| Crystal | Space group | System | Method | Remark | Result | measured |
|---|---|---|---|---|---|---|
| As4GaIn3 | Pmm2 | - | r2SCAN+rVV10 | - | shear modulus (VRH average) 32.12 GPa; Young's modulus (Voigt–Reuss–Hill average) 82.42 GPa; Voigt-Reuss-Hill Poisson ratio ν_VRH 0.283; Vickers hardness (empirical model) 4.850 GPa; polycrystalline P-wave velocity 4.373 km/s | - |
| SeTeW | P3m1 | - | HSE06@PBE | - | calculated lowest direct bandgap 0.743 eV | - |
| InN4ScY2 | I-4m2 | ε_biax = +3% in the (001) plane | DFT-PBE | - | calculated lowest direct bandgap 0.798 eV | - |
| BLiS2 | R3m | - | DFT (r2SCAN) | - | mean atomic volume 15.2 Å3/atom | - |
| AgCo3 | P-6m2 | - | EAM (force field) | - | mean atomic volume 12.8 Å3/atom | - |
| O6PbSrTi2 | Pmm2 | at 4 GPa | DFT-PBE | - | lattice constant a 3.909 angstrom; cell parameter along the b axis 7.831 angstrom; lattice constant c 4.015 angstrom; theoretical density 6.574 g/cm^3; average nearest-neighbor distance ⟨dNN⟩ 2.036 angstrom; min. Ti–1NN distance 1.826 angstrom | - |
| Co2FN | R3m | - | DFT-PBEsol | doubtful | enthalpy of formation -0.45 eV per atom | - |
| Al4As3InP2 | R3m | uniaxially strained by +1% along [0001] | DFT-PBEsol | - | calculated energy band gap 0.65 eV | - |
| CrHf4NbN6 | P-3m1 | - | DFT-PBEsol | - | theoretical density 12.13 g/cm^3; average nearest-neighbor distance ⟨dNN⟩ 2.192 angstrom; lattice constant a 3.150 angstrom; lattice constant c 15.03 angstrom; ⟨dNN⟩ (Hf site, 6-fold coordination) 2.232 angstrom | - |
| Co3Pd | Imm2 | - | DFT (LDA) | - | electronic DOS in a window of about ±0.2 eV centered on the Fermi energy 0.905 states/eV per atom; mean Fermi speed 3.317 10⁵ m/s; spin polarisation in the vicinity of the Fermi level -68.08 %; largest local spin magnetic moment μ_spin 1.731 Bohr magnetons | - |
| AlBi2FeO6 | C2/m | - | MACE-MPA-0 (machine-learned potential) | - | mean atomic volume 12.1 Å3/atom | - |
| AlN5W4 | I4/m | at 3 GPa | DFT-PBEsol | - | lattice constant a 6.789 angstrom; lattice constant c 4.196 angstrom; theoretical density 14.29 g/cm^3; average nearest-neighbor distance ⟨dNN⟩ 2.045 angstrom | - |
| HfTi2O6 | C2 | - | DFT (r2SCAN) | doubtful: it includes the strain energy of another functional's geometry | enthalpy of formation -3.32 eV per atom | - |
| AlCsO2 | Fd-3m | - | WC | - | Voigt-Reuss-Hill Poisson ratio ν_VRH 0.297; polycrystalline P-wave velocity 5.799 km/s; transverse elastic wave velocity in the polycrystal 3.118 km/s; Debye temperature ΘD from the average sound velocity 405.0 K | - |
| AgInTe2 | P-4m2 | +1.2% shear strain between [001] and [110] | DFT-PBE | - | calculated energy band gap 0.00 eV | unstrained AgInTe2 (I-42d): band gap 1.03 eV |
| CoGe2Si2W | P4/mmm | fixed WMoGe2Si2 cell | WC | - | electronic DOS in a window of about ±0.2 eV centered on the Fermi energy 0.390 states/eV per atom | - |
| GaF3 | R-3c | - | DFT-PBEsol | without LO-TO splitting | highest-frequency Γ mode without LO–TO splitting 639 cm⁻¹ | - |
| Mg2O6SnTi | Pmm2 | - | revPBE | - | enthalpy of formation -2.10 eV per atom | - |
| Pt3SSe4Te | - | 2D slab, +1.6% uniaxial strain along the shortest lattice vector, other dimensions fixed | DFT-PBE | - | calculated lowest direct bandgap 1.203 eV | - |
| Fe4GdGe2 | Pnnm | - | PBE+U | - | largest local spin magnetic moment μ_spin 6.970 Bohr magnetons | - |
| LiMg | P4/mmm | - | PET-MAD-S 1.6 (machine-learned potential) | doubtful | mean atomic volume 20.2 Å3/atom | - |
| GeS2 | - | sheet, -0.8% biaxial strain in its plane | DFT-PBE | - | lowest optical phonon frequency at Γ (imaginary shown as negative) 123.2 cm⁻¹ | - |
| Ba2O9SnSrZr2 | P3m1 | biaxially strained by +2% in the (0001) plane, cell otherwise fixed | MACE-MPA-0 (machine-learned potential) | - | strain energy per atom 12.00 meV atom⁻¹; mean in-plane stress (negative in compression) 6.147 GPa | - |
| SSe3Sn2Zn2 | Pm | at 2 GPa | DFT (LDA) | - | CBM effective mass 0.24 m0 | - |
| lonsdaleite-type Sn | - | ε_biax = -2% in the (11-20) plane | PET-OMat-S (machine-learned potential) | - | strain energy per atom 6.985 meV atom⁻¹; mean in-plane stress (negative in compression) -1.510 GPa | - |
| WC-type NW | - | - | DFT-PBE | - | electronic DOS in a window of about ±0.2 eV centered on the Fermi energy 0.525 states/eV per atom; mean Fermi speed 6.955 10⁵ m/s | - |
| O8V3Zr | C2/m | uniaxially strained by -2% along [010] | DFT-PBE | - | mean atomic volume 10.7 Å3/atom | - |
| Ni6Al7In2 | R3 | +2.4% uniaxial strain along [1-100] | PET-OMAD-S (machine-learned potential) | - | strain energy per atom 4.556 meV atom⁻¹; uniaxial stress σ (positive in tension) 4.233 GPa | - |
| Br2CaCl2Mg | Cm | - | PBE+D3(BJ) | - | CBM effective mass 0.43 m0 | - |
| HfLaNaO6Sn | I-4 | uniaxially strained by +0.8% along [110] | DFT (r2SCAN) | - | average transverse strain -0.169 % | - |
| spinel MgRh2O4 | Fd-3m | - | rSCAN | - | calculated energy band gap 1.53 eV | - |
| NaPZn | P6_3mc | - | HSEsol | - | calculated energy band gap 1.33 eV | - |